Task: estimate the r2SCAN result for Mo2Mn4Ga3C3 (molybdenum manganese gallium carbide) in Cmcm, no. 63.
Answer: magnetic moment per atom 0.95 Bohr magnetons per atom

Task: estimate the r2SCAN result for La6FeRu in P21/m.
Answer: maximum magnetic moment on an individual atom 1.64 μ_B, μ_0M_s 0.00 T, modulus of the electron spin polarization P(EF) 0.00 % and min(E_non-FM) − EFM -11 meV per magnetic atom

Task: estimate the r²SCAN+rVV10 result for MnCH3PO3·H2O in Pnma, no. 62.
Answer: net magnetisation per magnetic atom with non-collinear spins allowed 0.00 μ_B

Q: What does r2SCAN give for Ba3RuO5 (barium ruthenium oxide) in P4/mmm, no. 123 (without spin polarization)?
A: The cell volume per atom is 16.5 Å³ per atom.

Q: What does r2SCAN give for CuIrO2 (copper iridium oxide) in R-3m, no. 166?
A: The cell volume per atom is 10.5 Å³ per atom.

Task: estimate the r²SCAN+U result for Fe2SiO4 in I-42d, no. 122.
Answer: cell volume per atom 11.8 Å³ per atom
Experimentally, Fe2SiO4 (Pnma) has a volume of 10.98 Å³/atom (diffraction).

Task: estimate the r²SCAN+U result for Zn2VO(PO4)2 in I4cm.
Answer: shear modulus μ 27 GPa and elastic modulus 73 GPa

Q: What does r²SCAN+rVV10 give for TiCuSb (titanium copper antimonide) in F-43m, no. 216?
A: The mass density is 6.95 g/cm^3, the energy of cohesion is 4.08 eV/atom and the density of states at the Fermi energy is 0.823 per eV per atom.

Q: What does r2SCAN give for the (110) face of Fe5Be5GaSi4 (iron beryllium gallium silicide) in I4, no. 79 (without spin polarization)?
A: The surface energy σ is 2.44 J m-2.

Q: What does r²SCAN+rVV10 give for super-Cmcm InSb?
A: The B0 is 43 GPa.
In experiments on InSb (F-43m), the bulk modulus is 46.2 GPa.

Q: What does r2SCAN give for Zr2Ir2SbAs in P-4m2, no. 115?
A: The B0 is 165 GPa.

Q: What does r2SCAN give for Au2HfO5 in P1?
A: The mass density is 10.17 g/cm^3, the decomposition energy ΔEd (compound minus competing phases) is 66 meV atom⁻¹ and the energy of cohesion is 4.88 eV/atom.

Q: What does PBEsol give for Ti2TaVN6 (titanium tantalum vanadium nitride) in P4mm, no. 99?
A: The cell volume per atom is 14.1 Å³ per atom.

Q: What does PBEsol+DMFT at 600 K with a fixed double counting give for Ti2Cr2GaC3 (titanium chromium gallium carbide) in P63/mmc, no. 194 (double counting: fixed, bands: pbesol, kelvin: 600)?
A: The proportion of states on the magnetic ions at the poorer edge of the DMFT band gap, defined as 0 if the gap is absent or set by a broad band is 0.00 %.

Q: What does r2SCAN give for hexagonal close-packed Ir (without spin polarization)?
A: The mass density is 22.38 g/cm^3, the energy of cohesion is 7.03 eV/atom and the density of states at the Fermi energy is 1.112 per eV per atom.
When Ir (Fm-3m) is measured, the density is 22.4 g/cm³ (from specific gravity). When Ir (fcc, Fm-3m) is measured, the cohesive energy is 160 kcal/mol (heat of sublimation).

Task: estimate the DD-r²SCANH with spin-orbit coupling result for RbTlI2Br2 in Pnna, no. 52.
Answer: Eg^dir − Eg (DD-r2SCANH) 0.01 eV